DFT results

Formula  Space group  System  Functional  Remark  Result  experiment
C1 Mo2 Si1  P-6m2  -  DFT-PBEsol  -  formation enthalpy -0.17 eV per atom  -
Pd2 V1  Immm  -  DFT (LDA)  -  calculated E_gap 0.00 eV  -
tetragonal YC2  -  -3% uniaxial strain along [001], other dimensions held  DFT-PBEsol  -  lowest optical-branch frequency at the BZ center (negative for an imaginary mode) 330.1 cm⁻¹  -
rock-salt ScN  -  -  DFT-r2SCAN  -  calculated E_gap 0.31 eV  band gap = 0.9 eV
Mo3 W1  P4/mmm  on the lattice of NbMo3  DFT-PBEsol  -  mean nearest-neighbour (NN) spacing 2.738 Å; average distance from the W site to its 8 nearest neighbors 2.738 Å  -
rock-salt PbTe  Fm-3m  -  WC  -  calculated E_gap 0.73 eV  band gap = 0.29 eV (bulk)
C2 Nb1 Si1  P3m1  -  DFT-PBEsol  doubtful  phonon-limited basal-plane resistivity at 300 K 122.2 μΩ cm; 300 K lattice-scattering resistivity along c 85.61 μΩ cm; electron-phonon coupling parameter 1.694; electron mean free path (EMFP) at 300 K 1.220 nm  -
TiAl3-type TlPd3  I4/mmm  -  DFT-PBEsol  without LO-TO splitting  highest-frequency Γ mode without LO–TO splitting 193 cm⁻¹  -
L12 ScPt3  -  -  WC  -  cell volume per atom 15.5 A^3/atom  volume = 15.45 Å³/atom (diffraction)
2H-SnS2  P-3m1  -1.6% biaxial strain in the (0001) plane  PBE+D3(BJ)  -  c33 32.48 GPa; c44 9.98 GPa; energy relative to the unstrained structure 5.830 meV per atom; ⟨σ_∥⟩ (tension positive) -2.469 GPa; Poisson's ratio (Voigt–Reuss–Hill average) 0.248  unstrained SnS2 (2H (also labelled 1T), trigonal berndtite, P-3m1): C33 = 39 GPa (single crystal, 295 K, rho*v_L^2 from time-domain Brillouin scattering velocity)
c-BAs  -  +2.4% uniaxial strain along [001]  GW (G0W0 from PBE)  -  calculated E_gap 1.57 eV  unstrained BAs (zincblende, F-43m): band gap = 1.82 eV
AlBN2  P-4m2  +4.5% shear strain between [001] and [100]  DFT-PBEsol  -  m_e* 0.41 mₑ  -
face-centered cubic La  -  -  DFT-r2SCAN  -  c44 14.56 GPa; Poisson's ratio (Voigt–Reuss–Hill average) 0.299; v_L (polycrystal) 2.405 km s⁻¹; transverse sound velocity v_t of the polycrystalline aggregate 1.286 km s⁻¹; elastic-constant Debye temperature T_D 128.5 K  C44 = 18 GPa (fcc), Poisson's ratio = 0.28 (fcc, polycrystal, derived from measured elastic moduli), Debye temperature = 142 K (β, calorimetric, low-temperature limit); La (P63/mmc): transverse speed of sound = 1.486 km/s (293 K); La (hexagonal, P63/mmc): longitudinal speed of sound = 2770 m/s (293 K)
GaBNAs  P-6m2  +1% biaxial strain in the (0001) plane  PBE+D3(BJ)  -  c44 8.98 GPa; energy relative to the unstrained structure 4.600 meV per atom; Poisson's ratio (Voigt–Reuss–Hill average) 0.232  -
TaZrC2  P4/mmm  -  WC  -  cell volume per atom 11.8 A^3/atom  -
rutile-type SiO2  -  -  DFT-PBEsol  without LO-TO splitting  highest-frequency Γ mode without LO–TO splitting 927 cm⁻¹  highest zone-centre phonon = 967 cm⁻¹ (rutile (stishovite), Raman scattering)